DFT results

Within MACE-MPA-0 (machine-learned potential), AgWO3 in Pm-3m is found to have an atomic volume of 12.9 Å^3/atom.

Within DFT (PBE), BaSrZrSnO6 in F-43m is found to have an atomic volume of 14.8 Å^3/atom.

WC-type NbN in P-6m2 (at 4 GPa) was studied in DFT (PBE), where its atomic volume equals 10.8 Å^3/atom. Measurements on NbN (P-6m2) at ambient pressure find a volume of 10.44 Å³/atom (diffraction).

Within MACE-MPA-0 (machine-learned potential), CaZrC4 in P-1 (biaxially strained by +2.4% in the (001) plane) is found to have an atomic volume of 13.3 Å^3/atom.

cubic strontium titanate was studied in rSCAN, where its atomic volume equals 12.0 Å^3/atom. Measurements on it find a volume of 11.91 Å³/atom (diffraction).

Within DFT (PBEsol), ordered Mg0.4Cd0.2Zn0.4S in R3m is found to have an atomic volume of 21.6 Å^3/atom.

Within PET-OMat-S+D3(BJ) (machine-learned potential), ordered In0.5Ga0.5S0.5Se0.5 in P3m1 (biaxially strained by +3% in the (0001) plane) is found to have an atomic volume of 26.4 Å^3/atom.

Mo2PS2 in R-3m was studied in PBE+D3(BJ), where its atomic volume equals 15.8 Å^3/atom.